Simulation summary

## Sb3O4F [Cc, no. 9]
r²SCAN+rVV10 results
volume: 16.9 Å^3/atom

## Cs3Y2BiSe6 [C2/m]
r²SCAN+rVV10 results
volume: 32.5 Å^3/atom

## Co4AuAl5 [P4/mmm, no. 123]
r2SCAN meta-GGA results
volume: 12.3 Å^3/atom

## hcp Pt [P63/mmc]
r2SCAN meta-GGA results
volume: 15.4 Å^3/atom
lab value: Pt (Fm-3m): volume = 15.08 Å³/atom (diffraction)

## ordered Ca2Mg0.5Zn2.5 [P4/mmm, no. 123]
r2SCAN meta-GGA results
volume: 22.9 Å^3/atom

## Mg2Cu3Al [P63/mmc]
r2SCAN meta-GGA results
volume: 14.6 Å^3/atom

## SrMgAsI [R-3m, no. 166]
r²SCAN+rVV10 results
volume: 31.7 Å^3/atom

## ScGaSi [Cmcm, no. 63]
r2SCAN meta-GGA results
volume: 17.5 Å^3/atom

## Li6WP4 [P6_3mc, no. 186]
r2SCAN meta-GGA results
volume: 17.6 Å^3/atom

## Zr2NbMn9 [R-3m, no. 166]
r2SCAN meta-GGA results
volume: 15.6 Å^3/atom

## VPt4 [I4/m, no. 87]
r2SCAN meta-GGA results
volume: 14.8 Å^3/atom

## TaNbO2N2 [C2/m, no. 12]
r2SCAN meta-GGA results
volume: 13.5 Å^3/atom